DFT results

PBEsol predicts that TlIn (R3̄m) has a DOS near E_F (about ±0.4 eV) of 0.539 states/eV per atom.
PBEsol gives CdBe₂N₂ (P3̄m1) (remark: without LO-TO splitting) a highest Γ-point phonon frequency of 672 cm^-1.
PET-OMAD-S (machine-learned potential) gives SnAl₂ (Immm) (ε_biax = +0.8% in the (010) plane) an elastic strain energy of 0.627 meV per atom and a half-trace of the in-plane stress tensor (compression negative) of 0.628 GPa.
As measured, Ti3C2Si (P63/mmc) has a volume of 11.96 Å³/atom (diffraction). PBE predicts that Ti₃C₂Si MAX phase has a volume of 12.1 Å^3/atom.
PBE gives LuYO3 (P3m1) a CBM effective mass of 0.46 m_0.
RPBE predicts that Pb₂SSe (R3̄m) (strained +4.5% in shear between [11̄00] and [0001]) has a lowest zone-center optical phonon frequency (negative if imaginary) of 16.79 cm^-1.
PBE predicts that ReSSe (P-3m1) has a DOS near E_F (about ±0.2 eV) of 0.743 states/eV per atom.
When BaRuO3 (3C cubic perovskite, Pm-3m) at ambient pressure is measured, the saturation moment per atom is 0.16 μB. HSE06 predicts that cubic BaRuO₃ (pressure: 4 GPa) (remark: doubtful) has a net magnetization of 0.40 μ_B/atom.
GFN1-xTB (tight binding) gives 6H-GeC (P6₃mc) (P63mc symmetry prior to optimization) a volume of 12.4 Å^3/atom.
PET-OMat-S (machine-learned potential) gives HfMoTiN₃ (P3m1) a lowest zone-center optical phonon frequency (negative if imaginary) of 103.2 cm^-1.
SCAN gives Hf₃ZrO₈ (Amm2) (remark: doubtful: it includes the strain energy of another functional's geometry) a ΔH_f of -3.86 eV/atom.
LDA gives TiVO₄ (P2₁/c) (ε_biax = +1% in the (001) plane) a lattice parameter along the a axis of 5.407 Å, a b of 4.573 Å, a c of 5.323 Å, a mass per unit volume of 4.563 g cm⁻³, an avg. NN distance r_NN of 1.892 Å and a shortest O–X distance (X in the first shell) of 1.885 Å.